Computed values

compound; symmetry; system; lab value; theory; remark; result
BiSb3SeTe5; Pm; -; -; r2SCAN+D3(BJ); -; lowest zone-center optical phonon frequency (negative if imaginary) 37.52 cm^-1
YAlOSe2; P4/nmm; -; -; MACE-MPA-0 (machine-learned potential); without LO-TO splitting; maximum zone-center phonon frequency (no LO-TO splitting) 503 cm^-1
SrNi2Zn2; Fmmm; -; -; hybrid DFT (HSE06); -; calculated E_gap 0.00 eV
Cu2VTeS3; Cm; -; -; DFT (r2SCAN); doubtful: it includes the strain energy of another functional's geometry; formation energy from the elements -0.54 eV/atom
Ti2Cr; Cmcm; uniaxially strained by +2.4% along [010]; -; MN15-L; -; density of electronic states g(E) within roughly 0.2 eV on either side of the Fermi level 1.379 states/eV per atom
cubic BaZrO3; Pm-3m; uniaxially strained by +1% along [001]; unstrained BaZrO3 (cubic perovskite, Pm-3m): highest zone-centre phonon 516 cm⁻¹ (single crystal, infrared reflectivity with Kramers-Kronig analysis); DFT (PBEsol); without LO-TO splitting; maximum zone-center phonon frequency (no LO-TO splitting) 510 cm^-1
Zn6Se5O; Pm; -; -; DFT (r2SCAN); -; lowest zone-center optical phonon frequency (negative if imaginary) -80.21 cm^-1
BeZnSTe; R3m; uniaxially strained by +1.6% along [0001], zero transverse strain; -; mBEEF; -; "total energy per atom referenced to zero strain 2.789 meV per atom; uniaxial normal stress (compression negative) 2.463 GPa"
Nb4AlSiC2; P-6m2; -; -; DFT (PBEsol); -; "elastic stiffness constant C33 303.5 GPa; elastic stiffness constant C44 169.2 GPa; Poisson's ratio (Hill) 0.260; polycrystalline P-wave velocity 7.223 km/s; polycrystalline transverse sound velocity 4.114 km/s; elastic Debye temperature θ_D 565.1 K"
Mg2Nb2S7; C2/m; -; -; HISS+SOC; -; calculated E_gap 1.75 eV
stannite Ag2ZnGeSe4; -; -; -; DFT (LDA); -; volume 23.6 Å³/atom
In5GaSe3S3; P3m1; +2.25% (0001) biaxial strain; -; r2SCAN+D3(BJ); without LO-TO splitting; maximum zone-center phonon frequency (no LO-TO splitting) 273 cm^-1
CrMo3Ru2; R-3m; -2.4% (11-20) biaxial strain; -; DFT (r2SCAN); -; lowest zone-center optical phonon frequency (negative if imaginary) 72.31 cm^-1
A15 V3Sn; -; uniaxially strained by -0.5% along [110]; -; PBEsol+SOC; -; density of electronic states g(E) within roughly 0.2 eV on either side of the Fermi level 1.636 states/eV per atom
Ge3Si; P3m1; -2% biaxial strain in the (0001) plane; -; AM05; doubtful: the gap is so narrow that the bands may be crossed or inverted; calculated minimum vertical band gap 0.217 eV
L12 Ni3Co; Pm-3m; -; Ni3Co (alloy, Fm-3m): ordered moment 1.9 μB (for Co, neutron diffuse scattering); WC; -; "density of electronic states g(E) within roughly 0.2 eV on either side of the Fermi level 1.524 states/eV per atom; ⟨v_F⟩ 2.208 10⁵ m/s; spin polarization around the Fermi energy -79.91 %; maximum site-projected spin moment 1.778 μB"
pyrite-type PdN2; -; -; -; PBEsol+DMFT; -; "maximum dynamically screened moment of a d shell in the paramagnetic state 0.000 μB; largest instantaneous d-shell magnetic moment 0.935 μB"
Cd5S4Se; I-4; -; -; Stillinger-Weber (force field); -; lowest zone-center optical phonon frequency (negative if imaginary) 116.7 cm^-1
Mg4Au4GaHg3; P-43m; -; -; hybrid DFT (HSE06); -; volume 22.2 Å³/atom
NbCuNi6; Cmmm; P = 2 GPa; -; DFT (r2SCAN); -; lowest zone-center optical phonon frequency (negative if imaginary) 90.25 cm^-1
HfZrTi2Ge2Si6; C2; -; -; hybrid DFT (HSE06); -; formation energy from the elements -0.50 eV/atom
Mg3CdTe4; P-43m; uniaxially strained by -1% along [111]; Mg3CdTe4 (alloy, F-43m): band gap 2.8 eV (film); hybrid DFT (HSE06); -; "calculated minimum vertical band gap 2.657 eV; total energy per atom referenced to zero strain 0.547 meV per atom; uniaxial normal stress (compression negative) -0.487 GPa"
MnAg2AuS4; I-42m; -; -; DFT (r2SCAN); without LO-TO splitting; maximum zone-center phonon frequency (no LO-TO splitting) 357 cm^-1
CsScGeBr6; P312; P = 4 GPa; -; AM05; -; calculated minimum vertical band gap 2.268 eV
Zn3Te2O; Cmc2_1; -; -; DFT (PBEsol); -; bulk modulus B 70 GPa
CuInO2; R-3m; constrained to the CuTlO2 lattice; -; hybrid DFT (HSE06); -; calculated minimum vertical band gap 2.204 eV
CaMg2Se3; Immm; -; -; SCAN+rVV10; -; calculated E_gap 2.89 eV
CsTl2NbSe4; I-42m; -; -; hybrid DFT (HSE06); -; calculated minimum vertical band gap 2.898 eV
MoPdNi2Ge2; P4mm; uniaxially strained by -1.5% along [001], zero transverse strain; -; DFT (r2SCAN); without LO-TO splitting; maximum zone-center phonon frequency (no LO-TO splitting) 292 cm^-1
Mg7S2Se3Te2; R3m; -; -; PET-OMAD-S (machine-learned potential); -; lowest zone-center optical phonon frequency (negative if imaginary) 20.08 cm^-1
BiPTe; C2/m; P = 1 GPa; -; r2SCAN+D3(BJ); -; volume 27.0 Å³/atom
C2HgN2S2; P2_1/c; -; C2HgN2S2 (C2/m): highest zone-centre phonon 2112 cm⁻¹ (Raman spectroscopy); HSE06+D3(BJ); without LO-TO splitting; maximum zone-center phonon frequency (no LO-TO splitting) 2258 cm^-1